DFT results

* Ba1 Cu2 Te2 in Pnma: HSE06 with spin-orbit coupling theoretical band gap 1.10 eV
* yttrium sesquisulfide (Y2S3) in Fddd, (010) surface: r2SCAN surface energy per unit area 0.55 J m-2
* Al10 Cu3 Se17 in C2: r2SCAN volume per atom 23.6 Å³/atom
* Al1 Ge1 Te1 in P-3m1: r2SCAN+D4 theoretical band gap 1.01 eV
* Pb3MgSe4 in R-3m: r2SCAN+rVV10 volume per atom 26.8 Å³/atom
* Fe1 O6 Sr2 Ti1 in Fm-3m: r2SCAN volume per atom 11.6 Å³/atom
* Co2 F2 O3 Se1 in Pnma, (001) surface: r2SCAN+U surface energy per unit area 0.53 J m-2
* dithallium triselenide (Tl2Se3) in R-3m, (20-25) surface: r2SCAN+rVV10 (remark: perhaps lowered by a distortion) surface energy per unit area 0.35 J m-2
* Al1 Cu2 In1 S1 Se3 in P1: r2SCAN clamped-ion permittivity ε∞ computed with the r2SCAN functional 8.06
* La3MgAlS7 in P63: r2SCAN+rVV10 elastic shear modulus 33 GPa, modulus of elasticity 83 GPa
* Be1 In2 Li2 Mg5 Te10 in P1: r2SCAN+rVV10 E_form -0.84 eV per atom
* Hf7 N9 Ta2 in Fm-3m, neutral N vacancy, N-rich conditions: r2SCAN defect formation enthalpy ΔHf -0.59 eV
* Bi2 Cu2 O8 Sr3 in Ccc2: PBEsol proportion of the equilibrium particle surface occupied by the dominant facet type 85 %, flatness of the Wulff construction 10.86, equilibrium crystal shape (ECS) elongation 1.1
* Co1 Ge1 Pr1 in P4/nmm: r2SCAN E_form -0.59 eV per atom
* Pt8 Sc4 Zr3 in Pm-3m: r2SCAN volume per atom 18.6 Å³/atom
* MgNiP2S6 in P21, (130) surface: r2SCAN+rVV10 surface energy per unit area 0.44 J m-2
* Cu2PdMoTe4 in P-42m, (100) surface: r2SCAN surface energy per unit area 0.44 J m-2
* ferberite (FeWO4) in P2/c: r2SCAN+U volume per atom 11.3 Å³/atom; vs observed: volume 11.26 Å³/atom (diffraction)
* lithium indate (LiInO2) in R-3m: r2SCAN+rVV10 E_form -1.98 eV per atom
* Ca3Sn2O7 in Cmc21, Na on Ca's site: the study of a defect (r2SCAN, against HSE06's band edges, with one trapped carrier's self-interaction removed) E_form (mid-gap Fermi level, growth conditions favoring the defect) 0.75 eV
* cadmium(II) chloride (CdCl2) in P42/mnm: r2SCAN+rVV10 electron band mass 0.33 m_e
* Ca1 Ge4 O9 in C2, (130) surface: r2SCAN surface energy per unit area 1.21 J m-2
* C3 Nb4 in Cmmm: r2SCAN total magnetic moment per atom 0.00 Bohr magnetons per atom
* Cd3 Mg1 Te4 in P-43m, (110) surface: r2SCAN+rVV10 surface energy per unit area 0.40 J m-2